Computed values

r2SCAN+rVV10 predicts that NaCl-type thorium monoantimonide has a volume of 32.0 Å³/atom. Experimentally, it has a volume of 31.52 Å³/atom (diffraction).

r²SCAN predicts that LiGaGe2 (space group C222_1, orthorhombic) has a volume of 19.6 Å³/atom.

r²SCAN gives Mn6FeOsIr2 (space group I4_1md, tetragonal) a volume of 13.5 Å³/atom.

GGA-PBE predicts that KPbAs (space group P6_3mc, hexagonal) has a volume of 34.7 Å³/atom.